tetragonal HgIn2S4 (No. 111) | DFT (PBEsol) | calculated minimum direct band gap 0.963 eV [measured: HgIn2S4 (Fd-3m): smallest direct gap 1.75 eV (optical reflection)]
shandite-type Ni3Sn2S2 (R-3m), +1% biaxial strain in the (11-20) plane | PET-MAD-S 1.6 (machine-learned potential) | strain-induced change in total energy 1.282 meV per atom | average of the two in-plane principal stresses (tension taken as positive) 1.206 GPa